Formula; Symmetry; System; Method; Remark; Result; expt.
Cu4TiTe4; I-42m, tetragonal; (112) facet, Ti-terminated, with 4 Te beneath and, on the other side, Cu-terminated, with 2 Cu, Cu and 4 Te beneath; DFT-r2SCAN; -; "mean surface energy 0.43 J/m²; empty surface states below conduction bottom 0.55 eV; mean tensile surface stress averaged over directions 0.0 N/m"; -
Mo5B2P; I4/mcm, tetragonal; (110) facet, Mo2P2-terminated, with 2 Mo beneath and, on the other side, terminated by 2 Mo, with B beneath; DFT-r2SCAN; -; "mean surface energy 2.84 J/m²; mean tensile surface stress averaged over directions 4.5 N/m"; -
ZrCoAs; Pnma, orthorhombic; As_i diffusion, path: the easiest; r²SCAN on a learned potential's paths; -; migration barrier 1.05 eV; -
tungstic oxide; P-42_1m, tetragonal; Cu interstitial defect; DFT-HSE06; The perfect crystal gains by a distortion that a defect or a carrier set off in another calculation, so it is probably unstable at 0 K, and these numbers are for the undistorted form; "transition level above valence band (+3/+2) 0.19 eV; transition level below conduction band (+3/+2) 2.28 eV; transition level above valence band (+2/+1) 2.15 eV; transition level below conduction band (+2/+1) 0.33 eV; transition level above valence band (+1/0) 2.47 eV; transition level below conduction band (+1/0) 0.01 eV"; -
LaCu7O12; Im-3, cubic; (110) facet, terminated by 2 O, with O beneath, from the bulk band edges; DFT-HSE06; -; electron affinity 5.54 eV; -
Ca3Al2As4; C2/c, monoclinic; substitutional Si on the Al site; r²SCAN with HSE06 band edges; -; emission width at 300 K (hole capture at charge 0) 0.29 eV; -
NaLi3SiO4; I41/a; Fe on Li's site, site 16f at 0.0 0.39 0.32; r²SCAN with HSE06 band edges; -; "transition level above valence band (+2/+1) 2.05 eV; transition level below conduction band (+2/+1) 4.42 eV; transition level above valence band (+1/0) 4.80 eV; transition level below conduction band (+1/0) 1.68 eV; transition level above valence band (0/-1) 6.14 eV; transition level below conduction band (0/-1) 0.34 eV"; -
AgP15; P-1, triclinic; vacancy on the P sublattice, site 2i at 0.37 0.55 0.63; r²SCAN+rVV10 with HSE06 band edges; further charges may be stable; "transition level above valence band (+1/-1) 0.95 eV; transition level below conduction band (+1/-1) 0.69 eV"; -
orthorhombic YF3; Pnma; F vacancy, site 8d at 0.17 0.56 0.88; r²SCAN with HSE06 band edges; further charges may be stable; "transition level above valence band (+1/0) 7.29 eV; transition level below conduction band (+1/0) 2.97 eV; transition level above valence band (0/-1) 8.28 eV; transition level below conduction band (0/-1) 1.97 eV"; -
monoclinic fergusonite-type holmium orthoniobate; -; (11-1) facet, O-terminated, with Ho beneath, from the bulk band edges; DFT-HSE06; 4f levels left out; ionization energy 6.66 eV; -
MgZn3S4; P-43m; (210) surface, ending in Mg (out of MgZn) over half a plane of S, half a plane of Zn and 2 S, from the bulk band edges; DFT-r2SCAN; -; ionization energy 6.37 eV; -
BiScS3; R3c, rhombohedral; S diffusion via vacancies, ion charge: -2, path: the easiest that leads in all three directions; r²SCAN on a learned potential's paths; -; migration barrier in all three directions 0.58 eV; -
calcium carbodiimide; R-3m, rhombohedral; substitutional La on the Ca site; DFT-HSE06; -; "transition level above valence band (+1/-1) 3.98 eV; transition level below conduction band (+1/-1) 0.84 eV"; -
Y3Rh2Si3; Cmcm, orthorhombic; isolated Sr solute atom; DFT-r2SCAN; "it replaces Y; with a chemical potential of -0.7 eV for the replaced atom"; heat of solution from its element 0.67 eV; -
vacancy-ordered double perovskite Cs2TeBr6; Fm-3m; (111) surface, ending in CsBr3 over Te; r²SCAN+rVV10; -; tensile surface stress averaged over directions 0.0 N/m; -
NH4NaSO4·2H2O; P212121; (100) surface, ending in O (out of NaO) over half a plane of H, Na (out of NaO), O, NH3SO, H2O3, 2 H, 2 H, H2O3, NH3SO, O, NaO, 2 H, NaO and O, from the bulk band edges; DFT-HSE06; -; ionization energy 7.73 eV; -
InGeSe; R-3m; Ge vacancy, in the growth that favours it most; r²SCAN+rVV10 with HSE06 band edges; -; "formation energy with Fermi level at valence band top (charge -1) 2.63 eV; formation energy with Fermi level at valence band top (charge -2) 3.10 eV; formation energy with Fermi level at valence band top (charge -3) 4.71 eV"; -
HfAu4In; C2/m, monoclinic; (001) facet, In-terminated, with Au beneath; DFT-r2SCAN; -; work function 4.50 eV; -
InGaN2; Pmc21; C on N's site, site 2a at 0 0.18 0.6; r²SCAN with HSE06 band edges; further charges may be stable; "unpaired electrons (charge 0) 1; unpaired electrons (charge -1) 0.00"; -
C5A3 (C5A3); -; (010) facet, terminated by 2 O (out of CaO2), with half a plane of Al2O2, Ca (out of CaO2) and 2 O beneath; DFT-r2SCAN; -; outer atoms move out from slab middle (O) -0.28 Å; -
AgMg2AlS4; I-42m; neutral Al vacancy, Al-rich; DFT-r2SCAN; -; "unrelaxed formation energy 7.43 eV; change of net moment 1 μB"; -
Ba3S4I2; C2/c, monoclinic; vacancy on the Ba sublattice, site 4e at 0 0.18 0.25; r²SCAN+rVV10 with HSE06 band edges; further charges may be stable; "unpaired electrons (charge +1) 3; unpaired electrons (charge 0) 2; unpaired electrons (charge -1) 1; unpaired electrons (charge -2) 0.00"; -
Al0.25Ga0.75N; P63mc; random alloy; DFT-HSE06; -; theoretical band gap 3.74 eV; Al0.25Ga0.75N (alloy, P63mc): band gap 3.95 eV (film, 106 nm, 300 K, spectroscopic ellipsometry)
InCrF6; R-3, rhombohedral; (11-20) facet, F-terminated, with F and F beneath; r²SCAN+U; -; surface energy 1.00 J/m2; -